Calculated properties

Crystal & Space group & System & Theory & Calculated band gap [eV] & lab value \\
\hline
Mo$_{2}$Si$_{3}$C$_{5}$ & R3m & - & SOGGA & 0.00 & - \\
magnesium beryllium zinc selenide (MgBeZnSe$_{3}$) & P3m1 & +3.6% shear strain between [1-100] and [0001] & HSE & 3.19 & - \\
Sc2InN3 & P-3m1 & -0.5% uniaxial strain along [0001] & DD-PBE0 & 1.76 & - \\
Na$_{3}$Bi$_{2}$SbTe$_{6}$ & C2/m & - & PBE0 & 1.91 & - \\
potassium lithium titanium selenide (K$_{2}$Li$_{2}$TiSe$_{4}$) & C222 & +0.75% shear strain between [100] and [001] & B3LYP & 3.08 & - \\
AlB2N3 & I-4m2 & - & HSE & 4.66 & - \\
α-titanium & - & +4.5% shear strain between [11-20] and [1-100] & HSE & 0.00 & unstrained Ti (P63/mmc): band gap = 0 eV (a metal, no gap) \\
barium tungsten oxide (Ba$_{2}$WO$_{5}$) & Pnma & - & GGA-PBEsol & 2.85 & band gap = 3.9 eV (powder, UV-vis diffuse reflectance) \\